Computed values

- CsCl-type rubidium iodide, biaxially strained by +1% in the (001) plane: HSE06@PBE calculated smallest direct gap 4.642 eV; vs experiment: unstrained RbI (rocksalt, Fm-3m): band gap 6.1 eV
- YSc4N5 (space group R-3m): r2SCAN meta-GGA frequency of the lowest Γ-point optical mode (negative values denote imaginary frequencies) 114.1 cm⁻¹
- ordered LiTa$_{0.5}$Nb$_{0.5}$O$_{3}$ (space group #146), +1.5% (11$\bar{2}$0) biaxial strain, out-of-plane dimension fixed: GGA-PBE calculated electronic band gap 3.45 eV
- ordered Ga$_{0.5}$Al$_{0.5}$As$_{0.5}$Sb$_{0.5}$ (space group #25), at the lattice parameters of GaAlPSb: HSE06 hybrid DFT calculated electronic band gap 0.99 eV
- ordered Hf$_{0.5}$Ti$_{0.5}$O$_{2}$ (space group #7): revPBE calculated smallest direct gap 2.946 eV
- K5CuSb2 (space group R-3m), +1.2% biaxial strain in the (0001) plane: GGA-PBEsol lattice constant a 5.961 Å, c lattice constant 27.80 Å, D$_{calc}$ 2.927 g/cm3, average nearest-neighbor distance 3.159 Å, d$_{min}$(Cu–first shell) 2.469 Å, longest center-to-vertex distance in the Cu coordination polyhedron 2.469 Å
- ordered NaTa$_{0.5}$Nb$_{0.5}$O$_{3}$ (space group #146), biaxially strained by -2% in the (0001) plane: SevenNet-l3i5 (machine-learned potential) strain-induced change in total energy 9.180 meV/atom, avg. in-plane stress (+ = tension) -5.547 GPa
- Ta$_{3}$Zr$_{2}$NbN$_{3}$ (tantalum zirconium niobium nitride) (space group #8), biaxially strained by +0.5% in the (001) plane: r2SCAN meta-GGA longest center-to-vertex distance in the Nb coordination polyhedron 2.215 Å, strain along the (001) plane normal -0.384 %
- ordered Ru$_{2}$Ge$_{0.5}$Si$_{0.5}$ (space group #187), at a pressure of 2 GPa: GGA-PBEsol (V − V$_{0}$)/V$_{0}$ -0.758 %
- Pb2ZrTiO6 (space group P4mm): GGA-PBEsol (remark: without LO-TO splitting) highest optical phonon frequency at Γ 783 cm⁻¹
- MgAg$_{6}$ intermetallic (space group #139): GGA-PBEsol density of states within about 0.2 eV of the Fermi energy 0.281 states/eV per atom
- Fe$_{4}$Co$_{3}$Ni intermetallic (space group #123), [100]–[001] shear strain: +1.12%: GGA-PBEsol net spin moment 2.13 μB/atom
- V$_{2}$TaTiC$_{4}$ (vanadium tantalum titanium carbide) (space group #13), biaxially strained by -1.5% in the (100) plane: GGA-PBE calculated electronic band gap 0.00 eV
- diopside (calcium magnesium metasilicate), biaxially strained by +2% in the (001) plane: DFT-LDA harmonic mean of the directional hole effective masses 1.824 m0, strain-induced change in total energy 5.894 meV/atom, avg. in-plane stress (+ = tension) 4.534 GPa
- Hf$_{3}$ZrTi$_{2}$N$_{6}$ (hafnium zirconium titanium nitride) (space group #2), biaxially strained by +1.6% in the (001) plane: r2SCAN meta-GGA longest center-to-vertex distance in the N coordination polyhedron 2.281 Å, strain along the (001) plane normal -1.207 %
- BiSbSeTe2 (space group Cm): PBE+D3(BJ) E − E(P21/m ordering) 1.269 meV/atom
- tin dioxide (SnO$_{2}$) (space group #180), at the lattice parameters of TiO$_{2}$: r2SCAN meta-GGA (remark: without LO-TO splitting) highest optical phonon frequency at Γ 984 cm⁻¹; vs experiment: unstrained SnO2 (rutile, P42/mnm): highest zone-centre phonon 782 cm⁻¹ (single crystal, B2g)
- Cs2NaScCl6 (space group P4/mmm), at 8 GPa: GGA-PBEsol (remark: doubtful) conduction-band effective mass 1.36 m0
- Föppl-structure lithium peroxide, biaxially strained by +0.75% in the (0001) plane: GGA-PBEsol harmonic mean of the directional hole effective masses 2.703 m0, strain-induced change in total energy 0.359 meV/atom, avg. in-plane stress (+ = tension) 1.700 GPa
- Ta$_{4}$NbHfC$_{4}$ (tantalum niobium hafnium carbide) (space group #12): PET-OMat-S (machine-learned potential) bulk modulus K 238 GPa
- CSi$_{5}$ (space group #119): GGA-PBEsol D$_{calc}$ 2.579 g/cm3, average nearest-neighbor distance 2.160 Å, lattice constant a 3.569 Å, c lattice constant 15.41 Å, average nearest-neighbor distance at the 4-coordinate C site 2.035 Å
- B4P2AsSb (space group Cm): GFN1-xTB (tight binding) bulk modulus K 149 GPa
- wurtzite cadmium selenide, biaxially strained by -0.75% in the (0001) plane: GGA-PBEsol lattice constant a 4.263 Å, c lattice constant 7.061 Å, D$_{calc}$ 5.719 g/cm3, average nearest-neighbor distance 2.621 Å, d$_{min}$(Cd–first shell) 2.621 Å, longest center-to-vertex distance in the Cd coordination polyhedron 2.630 Å; vs experiment: unstrained CdSe (P63mc): density 5.74 g/cm³ (300 K); unstrained CdSe (hexagonal, point group 6mm, P63mc): a = 4.298 Å (single crystal)
- ordered In$_{0.5}$Ga$_{0.5}$S (space group #187), -3% [0001] uniaxial strain: PBE+D3(BJ) mean ε$_{trans}$ 0.390 %
- Nb3Co3C (space group Fd-3m): GGA-PBE maximum local spin moment 0.970 Bohr magnetons
- Ge$_{6}$SSe$_{2}$Te$_{3}$ (space group #5), biaxially strained by +1% in the (001) plane: optB88-vdW (remark: doubtful: the gap is so narrow that the bands may be crossed or inverted) calculated smallest direct gap 0.191 eV
- Hg$_{6}$S$_{3}$Se$_{2}$Te (space group #8): Stillinger-Weber (force field) (remark: without LO-TO splitting) highest optical phonon frequency at Γ 337 cm⁻¹
- ordered AlAs$_{0.2}$Sb$_{0.8}$ (space group #123): DFT-LDA (remark: doubtful) density of states within about 0.2 eV of the Fermi energy 0.439 states/eV per atom
- Bi$_{2}$Se (bismuth selenide) (space group #164), +3% (10$\bar{1}$0) biaxial strain, out-of-plane dimension fixed: PET-MAD-S 1.6 (machine-learned potential) strain-induced change in total energy 13.09 meV/atom, avg. in-plane stress (+ = tension) 2.045 GPa
- alpha′-Ag3In (space group Pm-3m), +1.6% biaxial strain in the (111) plane: PBE+D3(BJ) density of states within about 0.2 eV of the Fermi energy 0.303 states/eV per atom, mean Fermi speed 11.99 10⁵ m/s, avg. in-plane stress (+ = tension) 1.718 GPa
- beta-HgS (space group F-43m): PET-OMat-S (machine-learned potential) isotropic shear modulus μ (Hill approximation) 17.30 GPa, VRH-averaged elastic modulus E 46.22 GPa, elastic stiffness coefficient c$_{11}$ 59.61 GPa, elastic stiffness coefficient c$_{12}$ 40.70 GPa, elastic stiffness coefficient c$_{44}$ 25.90 GPa, Poisson's ratio (Hill) 0.336; vs experiment: C11 81.3 GPa (cubic), C12 62.2 GPa (β, 300 K), C44 26.4 GPa (cubic)
- Ga$_{5}$InN$_{6}$ (gallium indium nitride) (space group #146): r2SCAN meta-GGA conduction-band effective mass 0.16 m0